Computed values

compound  space group  case  measured  theory  remark  result
antifluorite potassium telluride  -  at p = 1 GPa  K2Te (antifluorite, Fm-3m) at ambient pressure: a = 8.152 Å; K2Te (fluorite, Fm-3m) at ambient pressure: density = 2.52 g/cm³ (pycnometric)  r²SCAN  -  unit-cell edge length a 8.022 Å; density 2.648 g/cc; average nearest-neighbor distance 3.473 Å; shortest K–neighbor distance in the first coordination shell 3.473 Å; longest K–neighbour distance in the first coordination sphere 3.473 Å; change in cell volume -5.922 %
AlVTe4  -  sheet  -  GGA-PBEsol  not the ground state  unit-cell edge length a 3.316 Å; lattice parameter b 6.967 Å; average nearest-neighbor distance 2.710 Å; distance between the outermost atomic planes 3.506 Å; shortest V–neighbor distance in the first coordination shell 2.672 Å; longest V–neighbour distance in the first coordination sphere 2.737 Å
HoNi2GeSi  P4/nmm  -  -  GGA-PBE  -  unit-cell edge length a 3.974 Å; c 9.681 Å
ordered ZrGe$_{0.5}$Si$_{0.5}$O$_4$  #82  -  -  GGA-PBEsol  -  unit-cell edge length a 4.803 Å; c 10.51 Å; density 5.634 g/cc; average nearest-neighbor distance 1.789 Å
LaCr2BO6  R32  -  -  GGA-PBE  -  unit-cell edge length a 5.062 Å; c 14.45 Å; density 5.434 g/cc; average nearest-neighbor distance 1.748 Å; shortest B–neighbor distance in the first coordination shell 1.446 Å; longest B–neighbour distance in the first coordination sphere 1.446 Å
Ge$_3$Sb$_2$S$_3$Te$_3$  #8  (100) biaxial strain, ε = +0.75%  -  r²SCAN  -  unit-cell edge length a 12.99 Å; lattice parameter b 5.933 Å; c 8.969 Å; density 4.940 g/cc; average nearest-neighbor distance 2.554 Å; shortest Te–neighbor distance in the first coordination shell 2.720 Å
CuZnO$_2$  #115  at p = 4 GPa  -  GGA-PBEsol  -  unit-cell edge length a 3.103 Å; c 4.640 Å; density 5.982 g/cc; average nearest-neighbor distance 1.936 Å; ⟨d⟩ from the Cu site to its 4 NNs 1.935 Å
TaMoSe$_4$  #10  at p = 1 GPa  -  rev-vdW-DF2  -  unit-cell edge length a 5.843 Å; lattice parameter b 3.385 Å; c 6.239 Å; density 7.978 g/cc; average nearest-neighbor distance 2.569 Å; shortest Se–neighbor distance in the first coordination shell 2.560 Å
AlB$_3$N$_4$  #187  at p = 1.5 GPa  -  PBE+D3(BJ)  -  unit-cell edge length a 2.705 Å; density 2.353 g/cc; average nearest-neighbor distance 1.562 Å; shortest Al–neighbor distance in the first coordination shell 1.562 Å; longest Al–neighbour distance in the first coordination sphere 1.562 Å
bcc iron  -  -  a = 2.866 Å (α, cI2, 298 K), density = 7.87 g/cm³ (α)  GGA-PBE  -  unit-cell edge length a 2.843 Å; density 8.073 g/cc; average nearest-neighbor distance 2.462 Å
MnFe$_3$  #65  -  -  GGA-PBEsol  -  unit-cell edge length a 2.771 Å; lattice parameter b 3.931 Å; c 7.934 Å; density 8.551 g/cc; average nearest-neighbor distance 2.405 Å; shortest interatomic distance involving Fe 2.405 Å
AlB2-type ThAl$_2$  -  -  a = 4.393, c = 4.164 Å (AlB2 type, X-ray powder diffraction), density = 6.84 g/cm³ (AlB2 type, powder, experimental density)  r²SCAN  -  unit-cell edge length a 4.403 Å; c 4.189 Å; density 6.752 g/cc; average nearest-neighbor distance 2.793 Å; shortest Al–neighbor distance in the first coordination shell 2.542 Å; longest Al–neighbour distance in the first coordination sphere 2.542 Å
ordered Hf$_{0.25}$Ti$_{0.75}$Si  #6  -  -  GGA-PBEsol  -  unit-cell edge length a 5.036 Å; lattice parameter b 3.654 Å; c 6.564 Å; density 5.973 g/cc; average nearest-neighbor distance 2.492 Å; conventional unit-cell parameter β 90.55 °
ordered Mo$_{0.5}$W$_{0.5}$STe  #187  -  -  PBE+D3(BJ)  -  unit-cell edge length a 3.308 Å; c 12.98 Å; density 8.091 g/cc; average nearest-neighbor distance 2.567 Å; shortest Te–neighbor distance in the first coordination shell 2.690 Å; longest Te–neighbour distance in the first coordination sphere 2.690 Å
LiMnBiF$_6$  #150  -  -  PBE+U  -  unit-cell edge length a 9.567 Å; c 4.900 Å
MgZn$_5$O$_6$  #115  -  -  GGA-PBE  -  unit-cell edge length a 3.273 Å; c 13.81 Å; density 5.021 g/cc; average nearest-neighbor distance 1.998 Å; shortest Zn–neighbor distance in the first coordination shell 2.002 Å; longest Zn–neighbour distance in the first coordination sphere 2.006 Å
SrAg$_5$  #191  -  a = 5.675, c = 4.619 Å (diffraction), density = 8.16 g/cm³ (hexagonal)  GGA-PBEsol  -  unit-cell edge length a 5.623 Å; c 4.568 Å; density 8.323 g/cc; average nearest-neighbor distance 2.876 Å
tungsten diphosphide (WP$_2$)  #36  (100) biaxial strain, ε = +0.5%  WP2 (orthorhombic Cmc2_1, Cmc21): a = 3.164, c = 4.98 Å (powder X-ray diffraction, on the paper's own axes); unstrained WP2 (MoP2 type, Cmc21): density = 9.17 g/cm³  GGA-PBE  -  unit-cell edge length a 3.179 Å; lattice parameter b 11.27 Å; c 5.028 Å; density 9.066 g/cc; average nearest-neighbor distance 2.283 Å; shortest P–neighbor distance in the first coordination shell 2.176 Å
CoNiCuAl$_3$  #6  (010) biaxial strain, ε = -1.5%  -  GGA-PBEsol  -  unit-cell edge length a 6.389 Å; lattice parameter b 2.926 Å; c 8.044 Å; density 6.131 g/cc; average nearest-neighbor distance 2.463 Å; shortest Al–neighbor distance in the first coordination shell 2.441 Å
Fe$_3$CoMn$_3$  #8  -  -  GGA-PBEsol  doubtful  unit-cell edge length a 7.661 Å; lattice parameter b 3.435 Å; c 5.395 Å; density 9.246 g/cc; average nearest-neighbor distance 2.400 Å; conventional unit-cell parameter β 98.12 °
EuRh$_8$CoSi$_2$  #141  -  -  PBE+U  -  unit-cell edge length a 10.41 Å; c 6.742 Å
AuLi$_5$Cl$_6$  #146  -1.2% [0001] uniaxial strain  -  GGA-PBE  -  unit-cell edge length a 6.871 Å; c 19.22 Å; density 2.818 g/cc; average nearest-neighbor distance 2.397 Å; shortest Cl–neighbor distance in the first coordination shell 2.372 Å; longest Cl–neighbour distance in the first coordination sphere 2.606 Å
MgIrP$_2$  #160  -  -  GGA-PBE  -  unit-cell edge length a 3.869 Å; c 19.44 Å; density 5.505 g/cc; average nearest-neighbor distance 2.323 Å
HfTi$_2$VO$_8$  #47  -  -  GGA-PBE  -  unit-cell edge length a 3.037 Å; lattice parameter b 6.588 Å; c 6.635 Å; density 5.668 g/cc; average nearest-neighbor distance 1.969 Å; shortest O–neighbor distance in the first coordination shell 1.922 Å